Y₂O₃ (yttrium oxide) (Pbcn); LDA; cell volume per atom: 13.4 Å^3/atom; vs experiment: Y2O3 (Ia-3): volume = 14.91 Å³/atom (diffraction)
CoNiAl2 (P21), -3% uniaxial strain along [100]; PET-OMat-S (machine-learned potential); cell volume per atom: 12.0 Å^3/atom
Sn₂CoMnO₆ (R3); PBEsol; cell volume per atom: 11.5 Å^3/atom
NbTi₃Li₂O₈ (R3̄m); PBE; cell volume per atom: 11.1 Å^3/atom
ordered Ge₀.₆₂₅Sn₀.₃₇₅ (Pmm2); LDA; cell volume per atom: 25.8 Å^3/atom
CuLi₂TeS₃I (Cm), biaxial ε_∥ = +1%, (010) plane; PBE; cell volume per atom: 24.6 Å^3/atom
marcasite-type ruthenium diarsenide (Pnnm), biaxial ε_∥ = +1%, (001) plane; SevenNet-l3i5+D3(BJ) (machine-learned potential); cell volume per atom: 16.9 Å^3/atom; vs experiment: unstrained RuAs2 (Pnnm): volume = 16.61 Å³/atom (diffraction)
InTe (P63/mmc); PBE+D3(BJ); cell volume per atom: 35.4 Å^3/atom; vs experiment: InTe (Fm-3m): volume = 29.22 Å³/atom (diffraction)
NiCo₂Ti (R3̄m); PBE; cell volume per atom: 11.7 Å^3/atom
InPS₄ (I4̄); PBEsol; cell volume per atom: 23.8 Å^3/atom; vs experiment: volume = 23.87 Å³/atom (diffraction)
AlFe₂Bi₃O₉ (Cmmm); PET-OMat-S (machine-learned potential); cell volume per atom: 11.9 Å^3/atom
TiSi (titanium monosilicide) (Cmmm); PBE; cell volume per atom: 14.6 Å^3/atom
ordered In₀.₇₅Ga₀.₂₅P₀.₇₅Sb₀.₂₅ (Pmm2); PET-OMat-S (machine-learned potential); cell volume per atom: 27.1 Å^3/atom
CdCs₂SeSO₆ (R3m), under 1.5 GPa pressure; LAK; cell volume per atom: 17.9 Å^3/atom
HfTiCSi (Pmn21), +2.4% biaxial strain in the (001) plane; PET-OMAD-S (machine-learned potential); cell volume per atom: 13.6 Å^3/atom
SnCs₄S₄ (P4̄3m), -0.75% [110] uniaxial strain; PBE; cell volume per atom: 40.0 Å^3/atom